{"formula": "GaO", "sg": "Imm2", "xc": "DFT-r2SCAN", "shear modulus [GPa]": 44, "Young's modulus [GPa]": 110}
{"formula": "KTl15Bi4", "sg": "P4/mmm, tetragonal", "xc": "r²SCAN+rVV10, for the best-conducting or the mean polarisation", "energy of the lowest plasmon for the best-conducting or the mean polarisation [eV]": 10.50}
{"formula": "Tl2CoMnO6", "sg": "P21/c, monoclinic", "xc": "r²SCAN+U", "electrons' distance to the next band at their edge [eV]": 1.04, "holes' least distance to the next band, among the states near their edge [eV]": 0.00, "hole mass in the lightest direction [mₑ]": 0.83, "hole mass in the heaviest direction [mₑ]": 11.2, "distance from the holes' edge to the other spin's [eV]": 0.17, "holes' distance to the next band at their edge [eV]": 0.14}
{"formula": "MnP-type PdGe", "sg": "Pnma, orthorhombic", "xc": "DFT-r2SCAN", "net moment [μB per atom]": 0.00}
{"formula": "ZnAlAsSe", "sg": "P-3m1, trigonal", "xc": "DFT-HSE06", "complexity factor of the holes in HSE06": 2.7, "hole mass in HSE06, in the lightest direction [mₑ]": 0.29, "least vertical distance from the holes' band to the next, near its edge, in HSE06 [eV]": 0.20, "assured complexity factor of the holes in HSE06": 2.7, "assured density-of-states mass of the holes in HSE06 [mₑ]": 0.83}
{"formula": "ordered AuIn0.5Ga1.5", "sg": "P-4m2, tetragonal", "xc": "DFT-r2SCAN", "energy of formation [eV per atom]": -0.22}
{"formula": "LiZrTe2", "sg": "P-3m1, trigonal", "xc": "r²SCAN+D4", "net moment [μB per atom]": 0.00}
{"formula": "Y3Zr2In3", "sg": "P63/mcm, hexagonal", "xc": "DFT-r2SCAN", "density [g/cm³]": 6.21, "energy above competing phases [meV/atom]": 45, "cohesive energy [eV/atom]": 4.33, "states at Fermi level [per eV per atom]": 0.80}
{"formula": "Rb2KAg9Au6", "sg": "P6/mmm, hexagonal", "xc": "DFT-r2SCAN", "energy of formation [eV per atom]": -0.12}
{"formula": "Ba3Au4Al4", "sg": "Immm, orthorhombic", "case": "(107) slab", "xc": "DFT-r2SCAN", "work function [eV]": 3.10}
{"formula": "Y2W3O12", "sg": "P-1, triclinic", "xc": "DFT-r2SCAN", "density [g/cm³]": 6.68, "energy above competing phases [meV/atom]": 17, "cohesive energy [eV/atom]": 6.75, "measured": "Y2W3O12 (Pbcn): density = 4.4 g/cm³"}
{"formula": "Rb2GaAlSn4", "sg": "P21, monoclinic", "xc": "DFT-HSE06", "calculated band gap [eV]": 0.91}
{"formula": "Ti3BeB5", "sg": "R32", "case": "spin-orbit: if heavy", "xc": "DFT-r2SCAN", "phonon-limited resistivity at 300 K along the best direction in r2SCAN, with any correction for spin-orbit coupling [μΩ cm]": 6.50, "ratio of the highest to the lowest resistivity by direction in r2SCAN, with any correction for spin-orbit coupling": 1.14, "phonon-limited resistivity at 77 K by Ziman's formula in r2SCAN, with any correction for spin-orbit coupling [μΩ cm]": 0.20, "rise of the phonon-limited resistivity with temperature at 300 K [% per K]": 0.536, "Drude lifetime of the electrons at 300 K in r2SCAN, with any correction for spin-orbit coupling [fs]": 27.7, "plasma energy in r2SCAN, with any correction for spin-orbit coupling [eV]": 5.11}
{"formula": "Ag2GeTe2Se", "sg": "Cmc21, orthorhombic", "case": "temperature: 600, bands: hse06, carriers: holes, doping: 19", "xc": "strained cells' levels (r²SCAN, without spin-orbit coupling)", "holes' deformation potential [eV]": 2.8}
{"formula": "rock salt YSb", "xc": "DFT-r2SCAN", "energy of formation [eV per atom]": -1.40, "measured": "formation enthalpy = -1.292 eV/atom (powder, high-temperature direct synthesis calorimetry)"}
{"formula": "Tm3Au3Sb4", "sg": "I-43d", "xc": "DFT-HSE06", "remark": "4f levels left out", "calculated band gap [eV]": 0.97}
{"formula": "CaPb3Se3S", "sg": "Pm-3m, cubic", "xc": "r²SCAN+rVV10", "net moment [μB per atom]": 0.00}
{"formula": "FeVO4", "sg": "Cmcm, orthorhombic", "case": "(112) slab", "xc": "r²SCAN+U", "surface energy [J/m²]": 0.68}
{"formula": "CaBe2As2", "sg": "P-3m1, trigonal", "case": "temperature: 300, grain: 50", "xc": "Boltzmann equation in PET-MAD, on a structure that the potential relaxed and DFT didn't", "mean lattice thermal conductivity in grains of 50 nm at 300 K by the Boltzmann equation in a learned potential [W/(m K)]": 11.90}
{"formula": "ordered Mg0.5Cd0.5Sb2", "sg": "C2, monoclinic", "xc": "r²SCAN's bands fitted to HSE06's (with spin-orbit coupling)", "band gap of the bands used, in HSE06 with spin-orbit coupling [eV]": 0.89}
{"formula": "Y5NbMo2O16", "sg": "P2/c", "xc": "DFT-r2SCAN", "density [g/cm³]": 5.41, "energy above competing phases [meV/atom]": 30, "cohesive energy [eV/atom]": 6.73}
{"formula": "MgInAsSe", "sg": "R3m, rhombohedral", "xc": "DFT-HSE06", "calculated least direct gap [eV]": 1.29, "density [g/cm³]": 4.39}
{"formula": "2H-CuFeO2", "sg": "P63/mmc, hexagonal", "xc": "r²SCAN+U", "calculated least direct gap [eV]": 1.10}
{"formula": "MgTeO4", "sg": "Cmmm, orthorhombic", "xc": "DFT-HSE06", "calculated band gap [eV]": 2.94}
{"formula": "D022 TiAl3", "case": "(001) slab", "xc": "DFT-r2SCAN", "surface energy [J/m²]": 1.95}
{"formula": "MgFeRhO4", "sg": "Imma, orthorhombic", "case": "(211) slab", "xc": "r²SCAN+U", "remark": "may be polar", "surface energy [J/m²]": 1.73}
{"formula": "NaGeVO5", "sg": "P21/c, monoclinic", "xc": "r²SCAN+rVV10", "density [g/cm³]": 4.03, "energy above competing phases [meV/atom]": 56, "cohesive energy [eV/atom]": 5.28}
{"formula": "Fe2CoRh", "sg": "Fm-3m, cubic", "case": "(331) slab", "xc": "DFT-r2SCAN", "work function [eV]": 4.39}
{"formula": "Hf3CoIr2Bi3", "sg": "Imm2, orthorhombic", "xc": "r²SCAN with the gap of HSE06, with independent particles", "film's extinction coefficient k at 365 nm": 2.32, "film's refractive index n at 365 nm": 4.35}
{"formula": "Sn3As4", "sg": "I-42m", "xc": "r²SCAN+rVV10", "bulk modulus [GPa]": 41}
{"formula": "cubic double perovskite Sr2AlSbO6", "xc": "DFT-r2SCAN", "calculated band gap [eV]": 3.14}
{"formula": "C8H8Br", "sg": "C222, orthorhombic", "xc": "r²SCAN+rVV10", "density [g/cm³]": 1.63, "energy above competing phases [meV/atom]": 208, "cohesive energy [eV/atom]": 4.77, "states at Fermi level [per eV per atom]": 0.07}